First-principles data

crystal  space group  system  method  remark  result  experiment
C1 In1 Ti2 Y1  P4/mmm  -  r²SCAN  -  formation energy from the elements -0.55 eV per atom  -
Au2 In2 Sb1  P3̄m1  -  GGA-PBEsol  without LO-TO splitting  maximum zone-center phonon frequency (no LO-TO splitting) 137 cm⁻¹  -
Bi1 Fe1 O6 Pb1 Sr1  F4̄3m  on the lattice of SrPbFeNbO6  OFR2  -  magnetic moment per atom 0.29 μB/atom  -
Pb4 S1 Se1 Sn2 Te4  C2  -  GGA-PBEsol  doubtful: it relaxed to a cell whose proportions differ from the given one's by over 8%  volume per atom 30.4 Å³/atom  -
As2 Gd1 Li3  P3̄m1  -  HSE  -  largest atomic spin magnetic moment 7.070 μ_B  -
Cu1 Mg1 Ru1 Zr1  P4mm  -  PET-OMat-S (machine-learned potential)  -  elastic stiffness c44 45.21 GPa; νH 0.305; aggregate compressional wave velocity VP 4.869 km/s; transverse sound velocity vt of the polycrystalline aggregate 2.579 km/s; Debye temperature ΘD from the average sound velocity 335.2 K  -
Au1 Ga4 Ru2  I4/mmm  -  AM05  -  volume per atom 15.5 Å³/atom  -
cubic perovskite calcium stannate  Pm3̄m  -  r²SCAN  -  volume per atom 13.0 Å³/atom  volume = 10.97 Å³/atom (diffraction)
Al1 Ca1 O1 Y2  P4/mmm  -  GGA-PBEsol  -  incompressibility 79 GPa  -
Ge1 Pd3 Sr2  R3̄m  -  HISS  -  electronic density of states near the Fermi level (within about 0.2 eV) 0.284 states/eV per atom  -
As1 Ga6 P2 Sb3  P3m1  +1.2% uniaxial strain along [0001]  PET-MAD-S 1.6 (machine-learned potential)  without LO-TO splitting  maximum zone-center phonon frequency (no LO-TO splitting) 349 cm⁻¹  -
KTe  Pbam  -0.8% biaxial strain in the (001) plane  GGA-PBEsol  -  strain energy 0.460 meV atom⁻¹; ⟨σ∥⟩ (tension positive) -0.276 GPa  -